{"compound": "monoclinic ordered In₀.₄Al₀.₆N", "space_group": "C2/m, #12", "method": "HSE06 hybrid DFT", "calculated minimum direct band gap [eV]": 3.528}
{"compound": "orthorhombic ordered Cd₀.₇₅Mg₀.₂₅S₀.₅Te₀.₅", "space_group": "Pmm2, #25", "system": "+0.8% biaxial strain in the (100) plane", "method": "HSE06 hybrid DFT", "calculated minimum direct band gap [eV]": 1.707}
{"compound": "orthorhombic KAg₂PSe₄", "space_group": "I222, #23", "system": "on the lattice of KAu2PSe4", "method": "HSE06 hybrid DFT", "calculated minimum direct band gap [eV]": 2.107, "harmonic mean of the directional hole effective masses [mₑ]": 0.518}
{"compound": "MgZn2O3", "space_group": "P3m1", "system": "+2.4% uniaxial strain along [11-20], other dimensions held", "method": "HSE06 hybrid DFT", "calculated minimum direct band gap [eV]": 2.725, "experiment": "MgZn2O3 (alloy, P63mc): band gap 3.99 eV (film, optical transmission)"}
{"compound": "rhombohedral Ga₄In₃P₅As₂", "space_group": "R3m, #160", "system": "+3% biaxial strain in the (0001) plane", "method": "DFT (PBEsol)", "remark": "doubtful: the gap is so narrow that the bands may be crossed or inverted", "calculated minimum direct band gap [eV]": 0.135}
{"compound": "triclinic hafnium platinum sulfide HfPtS₄", "space_group": "P1, #1", "system": "at 3 GPa", "method": "r2SCAN0", "calculated minimum direct band gap [eV]": 2.313}
{"compound": "monoclinic silver tantalum oxide AgTaO₃", "space_group": "C2/m, #12", "system": "at 3 GPa", "method": "HSE06 hybrid DFT", "calculated minimum direct band gap [eV]": 3.603}
{"compound": "tetragonal ordered Sn₀.₅Ge₀.₅O₂", "space_group": "I-4m2, #119", "method": "M08-HX", "calculated minimum direct band gap [eV]": 7.929}
{"compound": "rhombohedral BiAt₃", "space_group": "R-3, #148", "method": "HSE06+D3(BJ)", "calculated minimum direct band gap [eV]": 2.398, "harmonic mean of the directional hole effective masses [mₑ]": 0.674}
{"compound": "Cd3Mg3S2Se4", "space_group": "P3m1", "system": "-3% uniaxial strain along [11-20], other dimensions held", "method": "HSE06 hybrid DFT", "calculated minimum direct band gap [eV]": 2.210, "harmonic mean of the directional hole effective masses [mₑ]": 0.517, "strain energy [meV per atom]": 6.357, "longitudinal stress in uniaxial tension (+) or compression (−) [GPa]": -2.425}
{"compound": "monoclinic Na₄Y₂ScInS₈", "space_group": "C2/m, #12", "system": "+3% biaxial strain in the (100) plane, other dimensions held", "method": "GLLB-SC", "calculated minimum direct band gap [eV]": 2.640}
{"compound": "C6H14N2Te10", "space_group": "P-1", "system": "-2.4% uniaxial strain along [100]", "method": "rVV10", "calculated minimum direct band gap [eV]": 0.740}
{"compound": "C14H8S6", "space_group": "P21/c", "system": "at 4 GPa", "method": "HSE06+D3(BJ)", "remark": "doubtful: the cell isn't fully relaxed", "calculated minimum direct band gap [eV]": 1.826, "harmonic mean of the directional hole effective masses [mₑ]": 1.598}
{"compound": "tetragonal PbCuSeF", "space_group": "P4/nmm, #129", "method": "DD-r2SCANH", "calculated minimum direct band gap [eV]": 1.896}
{"compound": "trigonal Pb₃Zn₃S₂Se₄", "space_group": "P3m1, #156", "method": "SCAN0", "calculated minimum direct band gap [eV]": 2.093}
{"compound": "orthorhombic C₁₂H₁₄Ru", "space_group": "P2₁2₁2₁, #19", "system": "at 4.5 GPa", "method": "DFT-LDA", "calculated minimum direct band gap [eV]": 2.836}